Simulation summary

orthorhombic ScPoBr (Pmmn), neutral point defect V_Br, 24-atom supercell, referenced to the pure elements
functional: HSE06+D3(BJ)
remark: doubtful: it includes the strain energy of another functional's geometry
ΔEf: 4.10 eV

rhombohedral Hf2BTe (R-3m), neutral point defect V_Te, 28-atom supercell, referenced to the pure elements
functional: r²SCAN+SOC
remark: doubtful: it includes the strain energy of another functional's geometry
ΔEf: 2.50 eV

SnSi (P21)
functional: BEEF-vdW
optical absorption threshold at 10 per micron: 1.114 eV
589 nm reflectivity: 62.22 %
refractive index at 589 nm: 5.642
k at 589 nm: 3.952
refractive index at 193 nm: 0.634
k at 193 nm: 2.338

monoclinic Li2HgHF6 (C2/m), neutral point defect Li_i, 30-atom supercell, referenced to the pure elements
functional: PET-MAD-S 1.6 (machine-learned potential)
ΔEf: -4.94 eV

BaNb4O6 (P4/mmm), Pb substituting for Nb (5-fold site), 1 in 16
functional: HSE06
energy of substitution: 5.39 eV

(001) orthorhombic ordered CdS0.5Se0.5 surface (Pmmn), film thickness 7.8 Å
functional: HISS
VBM depth below vacuum: 5.73 eV

monoclinic K2SrZn2Se3S (Cm)
functional: r2SCAN
ΔHf: -1.39 eV per atom

rhombohedral silicon phosphide (R3m), sheet, layer number N = 1
functional: HSE06+D3
calculated lowest direct bandgap: 3.047 eV
hole effective mass (harmonic mean over directions): 2.785 m₀
observed: bulk SiP (Cmc21): band gap = 1.71 eV

(100) triclinic Nb4Ru5Ir surface (P-1), film thickness 8.9 Å
functional: r2SCAN
surface energy: 2.46 J/m2

tetragonal LaMnIn5 (P4/mmm)
functional: PBEsol+DMFT
largest long-lived d-shell local moment in the paramagnetic state: 2.956 Bohr magnetons
largest instantaneous d-shell magnetic moment: 3.224 Bohr magnetons

monoclinic Zr3S2Se4 (C2/m), sheet, layer number N = 1
functional: rVV10
VBM depth below vacuum: 5.88 eV

Pt2NiCu3 (I41/amd)
functional: PBEsol
density of states within about 0.4 eV of the Fermi energy: 0.944 states/eV per atom
GH: 65.99 GPa
Young's modulus (Voigt–Reuss–Hill average): 179.8 GPa
elastic constant C11: 265.4 GPa
elastic constant C12: 195.6 GPa
elastic constant C13: 190.7 GPa

triclinic Sn3TeSeS2 (P-1)
functional: r2SCAN
remark: doubtful: it includes the strain energy of another functional's geometry
energy of mixing ΔE_mix (reference states: Sn3Te2S2 and Sn3Se2S2, both in space group C2/m): 6.936 meV/atom

(010) orthorhombic TiSn2 surface (Fddd), film thickness 7.3 Å
functional: HSE06
calculated band-gap energy: 0.00 eV

MoSi2-type Cr2Al, point defect W_Cr, substitution level 1/18
functional: PBEsol
energy of substitution: 0.53 eV

Mg2Cd3S3Se2 (Imm2), (100) surface, 4.2 Å film
functional: HSE06
VBM depth below vacuum: 6.36 eV

CoAlSi (P21/m), Pd substituting for Co, 1 in 12
functional: r2SCAN
remark: doubtful: the cell may not be fully relaxed
density of states within about 0.4 eV of the Fermi energy: 0.430 states/eV per atom

orthorhombic silicon diarsenide, sheet, layer number N = 1
functional: rVV10
electron affinity χ: 4.01 eV

TiNbNi2Zn2, (10-10) film, roughly 15 Å in thickness, outermost Ni sites occupied by Co
functional: PBEsol
electron work function: 4.77 eV

ω-tungsten diboride
functional: HSE06
density of states within about 0.4 eV of the Fermi energy: 0.229 states/eV per atom

tetragonal ScPd14Ag (P4/mmm), neutral point defect V_Pd (site 5 of 5), 32-atom supercell
functional: r2SCAN
average nearest-neighbor outward relaxation at the defect site: -0.044 Å
greatest distance moved by any host atom: 0.085 Å

triclinic Ta2W3S8Se2 (P1), substitutional vanadium on the tantalum site (site 2 of 2), substitution level 1/4
functional: r²SCAN+D3(BJ)
density of states within about 0.4 eV of the Fermi energy: 0.240 states/eV per atom

Ta2MoSe4Te2 (P3m1), neutral Ta-on-Mo antisite, 36-atom cell, from the pure elements
functional: rev-vdW-DF2
remark: doubtful: it includes the strain energy of another functional's geometry
ΔEf: -0.33 eV

cubic MgScRhZn (F-43m), point defect Pd_Rh, substitution level 1/8
functional: r2SCAN
length of lattice vector a: 6.431 Å
avg. dopant–NN distance (8 neighbors): 2.808 Å
relative variation of the volume per atom: 0.486 %